Simulation summary

Within DFT-PBEsol, CdMgSSe (R3m, rhombohedral) is found to have a theoretical smallest valence-to-conduction band gap at the same k-point of 1.584 eV. Within PBE0@PBE, 4H-silicon carbide (10-10) (H-passivated thin film, t = 8.0 Å) is found to have a theoretical smallest valence-to-conduction band gap at the same k-point of 4.424 eV. Measurements on bulk SiC (cubic, F-43m) find a smallest direct gap of 6.0 eV (300 K). CdLi₄P₂ (R-3m, rhombohedral) was studied in HSE06@PBE, where its theoretical smallest valence-to-conduction band gap at the same k-point equals 2.079 eV. O₄SiSn (100) (P-42₁m, tetragonal) (6.7 Å thin film) was studied in DFT (LDA), where its theoretical smallest valence-to-conduction band gap at the same k-point equals 1.963 eV. Within r²SCAN+rVV10, an isolated sheet of rhombohedral tungsten disulfide (4 layers thick) is found to have a theoretical smallest valence-to-conduction band gap at the same k-point of 1.805 eV. In experiments on bulk WS2 (3R, R3m), the smallest direct gap is 2.06 eV (77 K, A exciton transition energy, exciton binding not added). The (010) surface of orthorhombic CaCl2 (Pnnm) (6.5 Å film) was studied in HSE06@PBE, where its theoretical smallest valence-to-conduction band gap at the same k-point equals 6.744 eV. In experiments on bulk CaCl2 (Pnnm), the band gap is 10.5 eV (single crystal, XPS and quantum yield). HfTiO₄ (hafnium titanate) (P2/c, monoclinic) was studied in HSEsol, where its theoretical smallest valence-to-conduction band gap at the same k-point equals 4.478 eV. Within DFT-HSE06, the (001) surface plane of reidite (zirconium silicate) (I4₁/a, tetragonal) (10.6 Å thin film) is found to have a theoretical smallest valence-to-conduction band gap at the same k-point of 5.770 eV. Within HSE06@PBE, an isolated sheet of WO₂Cl₂ (tungsten dichloride dioxide) (Pmc2₁, orthorhombic) (thickness 1 layer) is found to have a theoretical smallest valence-to-conduction band gap at the same k-point of 3.365 eV. Experiment gives bulk WO2Cl2 (Cc) a band gap of 2.8 eV (UV-vis diffuse reflectance). Within HSEsol, N₂OSiTi (010) (Cc, monoclinic) (8.7 Å thin film) is found to have a theoretical smallest valence-to-conduction band gap at the same k-point of 3.015 eV. KSb (P21/c) was studied in HSE06@PBE, where its theoretical smallest valence-to-conduction band gap at the same k-point equals 1.058 eV. In experiments on it, the band gap is 0.9 eV. AlAs₂Ga₂P (010) (Cm, monoclinic) (4.0 Å thin film) was studied in HSE06@PBE, where its theoretical smallest valence-to-conduction band gap at the same k-point equals 2.754 eV. A sheet of Sn2S3Se (Cm) (2 layers) was studied in HSE06@PBE, where its theoretical smallest valence-to-conduction band gap at the same k-point equals 1.748 eV. Within PBE+rVV10L, LuTaO4 (Pc) is found to have a theoretical smallest valence-to-conduction band gap at the same k-point of 3.728 eV. Within DFT-PBE, the (010) surface of Nb2AsP (Pc) (14.3 Å film) (remark: doubtful: the gap is so narrow that the bands may be crossed or inverted) is found to have a theoretical smallest valence-to-conduction band gap at the same k-point of 0.101 eV. The (110) surface plane of sphalerite (zinc sulfide) (11.4 Å thin film) was studied in DFT-HSE06, where its theoretical smallest valence-to-conduction band gap at the same k-point equals 3.646 eV. In experiments on bulk ZnS (zincblende, F-43m), the band gap is 3.54 eV (300 K, direct).